DFT results

## monoclinic SrMg3TiN4 (Cm)
DFT (r2SCAN) results
crystal density: 3.64 g/cm³
energy relative to competing phases: 35 meV/atom
atomisation energy per atom: 4.65 eV/atom

## monoclinic Ca2Fe2O5 (dicalcium ferrite) (C2)
r2SCAN+U+rVV10 results
largest altermagnetic splitting between spin-up and spin-down bands: 0.38 eV
mean altermagnetic band splitting: 0.074 eV
stabilization energy of the best altermagnetic state over the best non-altermagnetic state: 8.2 meV per magnetic atom

## tetragonal Ba2Ti3Mo2O9 (P4/mmm), no spin
DFT (PBE) results
shear modulus μ: 110 GPa
elastic modulus: 274 GPa

## WOCl2 (P42/mcm)
r2SCAN+U results
remark: the magnetic order is undecided
magnetic moment per atom: 0.50 μB per atom

## monoclinic LuS2 (P21/c)
hybrid DFT (HSE06) results
calculated smallest direct gap: 2.24 eV

## monoclinic TbS2 (terbium disulfide) (P21/c)
hybrid DFT (HSE06) results
remark: 4f levels left out
Heyd–Scuseria–Ernzerhof (HSE06) energy gap E_g: 0.96 eV

## tetragonal BaEuSi4 (I-4m2)
DFT (r2SCAN) results
formation energy from the elements: -0.44 eV/atom

## rhombohedral NiAl2O4 (nickel aluminum oxide) (R3m)
r2SCAN+U results
largest atom-resolved magnetic moment: 1.65 μB
μ_0M_s: 0.00 T
energy gain of the FM state over the most stable alternative spin configuration: -14 meV per magnetic atom

## trigonal Li3TlO2 (P-3m1)
r2SCANh results
calculated smallest direct gap: 2.46 eV
crystal density: 6.05 g/cm³
energy relative to competing phases: 17 meV/atom

## hexagonal Li4Sc2MgB2 (P-6m2)
DFT (r2SCAN) results
largest atom-resolved magnetic moment: 0.11 μB
μ_0M_s: 0.04 T
spin polarization ratio at the Fermi energy (absolute value): 7 %
energy gain of the FM state over the most stable alternative spin configuration: 4 meV per magnetic atom

## monoclinic CuFe2O4 (copper(II) ferrite) (P21/m)
r2SCAN+rVV10 results
formation energy from the elements: -1.40 eV/atom
experimental value: CuFe2O4 (phase not stated): formation enthalpy = -230.69 kcal/mol (single crystal, 298 K)

## tetragonal Ti2NiAl4Si2 (I4/mmm)
DFT (r2SCAN) results
crystal density: 3.87 g/cm³
energy relative to competing phases: 140 meV/atom
atomisation energy per atom: 4.61 eV/atom
DOS at E_F: 0.47 per eV per atom

## tetragonal LaSm2Nb3O12 (I41/amd)
DFT (r2SCAN) results
remark: 4f moments left out
magnetic moment per atom: 0.00 μB per atom

## K2CrOF5 (Cmcm)
r2SCAN+U results
calculated smallest direct gap: 2.18 eV

## cubic Co3O4 (tricobalt tetraoxide) (Fd-3m)
r2SCAN+U results
largest atom-resolved magnetic moment: 2.45 μB
μ_0M_s: 0.00 T
energy gain of the FM state over the most stable alternative spin configuration: -16.7 meV per magnetic atom
experimental value: ordered moment = 3.26 μB (spinel, powder, for Co, 4.2 K, neutron diffraction)

## FeGaS3 (P63mc)
DFT (r2SCAN) results
formation energy from the elements: -0.62 eV/atom